{"compound": "W2Mo3", "space_group": "I4/mmm", "system": "(110) surface, 6.7 Å film", "method": "HSE06", "calculated band gap [eV]": 0.00}
{"compound": "AlB2-type NbB2", "space_group": "P6/mmm", "measured": "band gap = 0 eV (a metal, no gap)", "method": "LDA", "calculated band gap [eV]": 0.00}
{"compound": "HfNi6Si6", "space_group": "P6/mmm", "system": "(10-11) surface, 3.7 Å film", "method": "PBEsol", "calculated band gap [eV]": 0.00}
{"compound": "In1 Na5 O4(010)", "space_group": "Pmmn, No. 59", "system": "15.2 Å thick layer", "method": "PBEsol", "calculated band gap [eV]": 1.50}
{"compound": "ZrNiGe", "space_group": "Pnma", "system": "(100) surface, 9.8 Å film", "method": "HSE06", "calculated band gap [eV]": 0.00}
{"compound": "Ca1 Pt1 Si1(010)", "space_group": "Pnma, No. 62", "system": "8.7 Å thick layer", "method": "HSE12", "calculated band gap [eV]": 0.00}
{"compound": "Al3 Rh1", "space_group": "P63/mmc, No. 194", "method": "BLYP", "calculated band gap [eV]": 0.00}
{"compound": "Ga5P2As2Sb", "space_group": "C2", "system": "(100) surface, 8.9 Å film", "method": "HISS", "calculated band gap [eV]": 1.37}
{"compound": "Hf6 P1 Si2", "space_group": "P-62m, No. 189", "method": "HSE06", "calculated band gap [eV]": 0.00}
{"compound": "Ga2MnWO8", "space_group": "Cmmm", "system": "(010) surface, 10.0 Å film", "method": "HSE06", "calculated band gap [eV]": 1.98}
{"compound": "FrLi2As", "space_group": "Pmmn", "system": "(010) surface, 7.0 Å film", "method": "r2SCAN", "calculated band gap [eV]": 0.97}
{"compound": "Pb1 S1 Sn1 Te1", "space_group": "Cm, No. 8", "method": "HSE06", "calculated band gap [eV]": 0.69}
{"compound": "Ag1 W1(100)", "space_group": "Cmme, No. 67", "system": "4.7 Å thick layer", "method": "v2-sregTM", "calculated band gap [eV]": 0.00}
{"compound": "Ag2 Br4 Hg1", "space_group": "Fmm2, No. 42", "method": "HSE06", "calculated band gap [eV]": 2.53}
{"compound": "MnPdAl2", "space_group": "P4/mmm", "system": "(110) surface, 6.0 Å film", "method": "r2SCAN", "calculated band gap [eV]": 0.00}
{"compound": "Pd3 Sb2(010)", "space_group": "Ibam, No. 72", "system": "21.7 Å thick layer", "method": "PBEsol", "calculated band gap [eV]": 0.00}
{"compound": "Zr2TiCu", "space_group": "P4/mmm", "system": "(110) surface, 8.7 Å film", "method": "r2SCAN", "calculated band gap [eV]": 0.00}
{"compound": "Al1 Cu1 Ti1(11-20)", "space_group": "P-6m2, No. 187", "system": "8.4 Å thick layer", "method": "HSEsol", "calculated band gap [eV]": 0.00}
{"compound": "In5 Sb3 Sn1 Te1", "space_group": "P1, No. 1", "method": "PBEsol+D3", "calculated band gap [eV]": 0.00}
{"compound": "Al2CO", "space_group": "I-42d", "system": "(110) surface, 4.7 Å film", "method": "HSE06", "calculated band gap [eV]": 1.33}
{"compound": "Mg2 Pb2 S5 Sn1", "space_group": "R-3m, No. 166", "method": "HSE06", "calculated band gap [eV]": 0.37}
{"compound": "Cu1 Mo4 Nb5(101)", "space_group": "P4/mmm, No. 123", "system": "9.4 Å thick layer", "method": "HSE12s", "calculated band gap [eV]": 0.00}
{"compound": "Ba2 H6 Mg1", "space_group": "P-3m1, No. 164", "method": "PBE0", "calculated band gap [eV]": 4.53}
{"compound": "tetragonal BaWO4(001)", "system": "12.5 Å thick layer", "method": "HSE06@PBE", "calculated band gap [eV]": 6.35}